Formula	Space group	Case	Theory	ab-plane electron-phonon resistivity at 300 K [μΩ cm]	c-axis resistivity due to electron-phonon scattering at 300 K [μΩ cm]	Electron-phonon coupling strength λ	Electron MFP at 300 K [nm]	measured
LuCu2Si2	I4/mmm	on the lattice of CaCu2Si2	DFT (PBEsol)	12.07	10.72	0.275	13.86	-
lanthanum hexaboride	Pm-3m	biaxial ε_∥ = -2.4%, (001) plane	DFT (PBEsol)	5.621	5.687	0.195	28.88	unstrained LaB6 (CaB6 type, Pm-3m): resistivity 15 μΩ cm; unstrained LaB6 (Pm-3m): electron–phonon coupling constant 0.33 (by McMillan's formula, from superconducting transition temperature)
HfTaC2	P4/nmm	2 + 2 superlattice	DFT (PBEsol)	23.71	23.70	0.584	5.796	-
germanium triphosphide	R-3m	in the unit cell of SnP3	DFT (PBEsol)	50.44	27.59	0.548	6.715	-
WMo3	P4/mmm	-	DFT (r2SCAN)	6.311	6.699	0.371	13.11	-
alpha-diplatinum silicide	-	-	DFT (PBEsol)	4.697	3.501	0.263	35.92	Pt2Si (I4/mmm): resistivity 35.2 μΩ cm (film, 295 K, four-point probe)
CuAl3	I4/mmm	-	DFT (PBEsol)	4.614	5.270	0.436	13.26	-
InCu2Sn	P-6m2	on the lattice of AgCu2Sn	DFT (r2SCAN)	5.417	7.850	0.384	15.30	-